crystal & method & remark & E$_{f}$ [eV per atom] & experimental value \\
\hline
szomolnokite (FeSO$_{4}$·H$_{2}$O) & r²SCAN+D3 & D3 may have made this false & -1.38 & formation enthalpy = -1243 kJ/mol for FeH2SO5 (298.15 K, compiled experimental value) \\
stannite-type copper cadmium tin selenide & r²SCAN+rVV10 & - & -0.43 & - \\